CaAlOsO₅ (C2/c) by r2SCAN -> E_f -2.4 eV per atom
Yb₃LuMg₃Al (R3̄m) by r2SCAN -> rigidity modulus 30 GPa, Young's modulus (Y) 73 GPa
LaPt₃O₆ (Cmmm) by r2SCAN (remark: the magnetic order is undecided) -> magnetic moment 0.0 μ_B/atom
La2NiScO6 (P21/c) by r²SCAN+U -> maximum atomic magnetic moment μ_max 0.98 μ_B, volume magnetization μ_0M 0.00 T, energy by which FM order is favored over the best competing order -3 meV per magnetic atom
Sr2MnFeO5 (P4/mmm) by r2SCAN (remark: the magnetic order is undecided) -> maximum atomic magnetic moment μ_max 3.59 μ_B, volume magnetization μ_0M 0.00 T, absolute value of the spin polarization at E_F 0.0 %, energy by which FM order is favored over the best competing order -2.9 meV per magnetic atom
FeCoP₃Se (P1̄) by HSE06 -> theoretical E_gap 0.7 eV
NaCa₂Pd₃As₃ (P6̄m2) by r2SCAN -> bulk modulus K 56 GPa
Ag₃Mg₈Al₃S₁₄ (C2/m) by HSEsol -> cell volume per atom 17 A^3/atom
Bi2MnFeO6 (Cm) by r²SCAN+rVV10 -> volumetric mass density 8.00 g/cc, atomization energy per atom 4.66 eV per atom
Ca₂MnO₃ (Pmmn) by r²SCAN+U -> theoretical smallest valence-to-conduction band separation at the same k-point 3.26 eV
Cu4FeS5 (Cmc21) by PBE -> volumetric mass density 4.39 g/cc, energy relative to the most stable decomposition products 37 meV per atom, atomization energy per atom 3.68 eV per atom, total DOS at the Fermi energy 0.64 per eV per atom
HfAuGa (P6̄m2) by r2SCAN -> rigidity modulus 71 GPa, Young's modulus (Y) 183 GPa
lithium tungsten oxide-IV by r²SCAN+rVV10 -> volumetric mass density 6.29 g/cc, energy relative to the most stable decomposition products 18 meV per atom, atomization energy per atom 5.72 eV per atom
Sr₂CdBeTe₄ (I4̄2m) by r²SCAN+rVV10 -> magnetic moment 0.0 μ_B/atom
ordered Na₀.₁₂₅Li₀.₈₇₅ (Fm3̄m) by r2SCAN -> magnetic moment 0.0 μ_B/atom
SrCl2 (Pnma) by PBE -> cell volume per atom 31 A^3/atom; vs observed: SrCl2 (Fm-3m): volume 28.30 Å³/atom (diffraction)
Gd₃CrO₆ (R3̄) by r²SCAN+U -> E_f -3.4 eV per atom
Na₄Ni₃F₁₂ (R3̄) by r²SCAN+U -> cell volume per atom 12 A^3/atom
cesium tetraiodoaluminate (CsAlI₄) (I4₁/a) by PBE -> E_f -1.0 eV per atom
Sb₆O₁₃ (Cm) by r²SCAN+D3 -> magnetic moment 0.0 μ_B/atom
PbBiO₂Cl (Cmcm) by r²SCAN+rVV10 -> volumetric mass density 8.34 g/cc, energy relative to the most stable decomposition products -73 meV per atom, atomization energy per atom 4.03 eV per atom; vs observed: density 8.24 g/cm³ (perite, X-ray cell)
CsKCa2F6 (Cmmm) by r²SCAN0 -> cell volume per atom 18 A^3/atom
Ag₃GdCl₆ (R3̄) by PBE -> magnetic moment 0.7 μ_B/atom
BaGa₂Ge₂O₈ (C2/c) by r²SCAN+rVV10 -> volumetric mass density 4.51 g/cc, energy relative to the most stable decomposition products 28 meV per atom, atomization energy per atom 5.24 eV per atom
NaMoO₃ (P1̄) by r²SCAN+U -> cell volume per atom 11 A^3/atom
NaReN₂ (P6̄m2) by r2SCAN -> rigidity modulus 116 GPa, Young's modulus (Y) 291 GPa
CaAl2Si2-type BaMg₂As₂ by r²SCAN+rVV10 -> cell volume per atom 27 A^3/atom
Cs₂SiP₂ (Ibam) by r²SCAN+rVV10 -> cell volume per atom 32 A^3/atom; vs observed: volume 32.66 Å³/atom (diffraction)
molybdenum difluoride dioxide (MoO₂F₂) (Fmm2) by r2SCAN -> cell volume per atom 13 A^3/atom
NaSrAs (P6̄2m) by r²SCAN+rVV10 -> magnetic moment 0.0 μ_B/atom
Ta₃S₂ (Aem2) by r2SCAN -> volumetric mass density 11.00 g/cc, energy relative to the most stable decomposition products -50 meV per atom, atomization energy per atom 6.84 eV per atom, total DOS at the Fermi energy 0.07 per eV per atom
Be₅(BF₄)₂F₈ (P4̄) by G0W0 with the Bethe-Salpeter equation (from r²SCAN) -> theoretical optical gap E_opt from G_0W_0 plus the Bethe-Salpeter equation 11.54 eV, energy of the lowest-lying direct excitonic state at the G₀W₀+BSE level 11.55 eV, theoretical exciton binding energy included in the optical gap 2.73 eV